1. In (I4/mmm): PBE+D4 density of electronic states g(E) within roughly 0.2 eV on either side of the Fermi level 0.452 states/eV per atom, Fermi-surface average of vF 14.91 10⁵ m/s, intraband plasma frequency ωp (isotropic average) 10.55 eV, bare in-plane plasma frequency ωp,ab 10.71 eV, ωp ∥ c 10.22 eV, (ρλ)_avg over directions 7.098 10⁻¹⁶ Ω m² [lab value: plasma energy = 10.9 eV (unrestricted Drude plus two-Lorentz fit)]